Computed values

When MnSe2 (Pa-3) is measured, the formation enthalpy is -40 kcal/mol.
Task: estimate the DFT-PBE result for MnSe2 (Pnma) (remark: doubtful: it includes the strain energy of another functional's geometry).
Answer: E_form -0.42 eV per atom

Q: What does MACE-MPA-0 (machine-learned potential) give for antiperovskite Sr3NP (Pm-3m)?
A: The Hill-averaged shear modulus GH is 23.92 GPa, the isotropic Young's modulus in the Voigt–Reuss–Hill (VRH) scheme is 59.92 GPa, the elastic stiffness c11 is 77.57 GPa, the elastic stiffness c12 is 21.65 GPa, the elastic stiffness c44 is 21.56 GPa and the Poisson's ratio νH in the Hill approximation is 0.252.

Experimentally, SbTaO4 (Pnna) has a volume of 13.37 Å³/atom (diffraction).
Task: estimate the SevenNet-l3i5 (machine-learned potential) result for SbTaO4 (Pmn21).
Answer: mean atomic volume 14.5 Å^3/atom

Task: estimate the DFT-PBEsol result for Al5GaN6 (P31m).
Answer: theoretical band gap 3.72 eV

Q: What does DFT-PBEsol give for CaNi2As2 (I4/mmm)?
A: The density of electronic states g(E) within roughly 0.2 eV on either side of the Fermi level is 0.506 states/eV per atom.

Q: What does DFT-PBEsol give for LaCr2B6 (Immm) (remark: without LO-TO splitting)?
A: The highest-frequency Γ mode without LO–TO splitting is 836 cm^-1.

Q: What does DFT-PBE give for NaCuCr2F8 (Immm)?
A: The magnetic moment per atom is 0.50 μB/atom.

Task: estimate the PBE+U result for Sr2FeVO6 (I4/m).
Answer: theoretical k-mesh bandgap (can be wider than the actual bandgap, values under 0.1 eV given as 0) 1.51 eV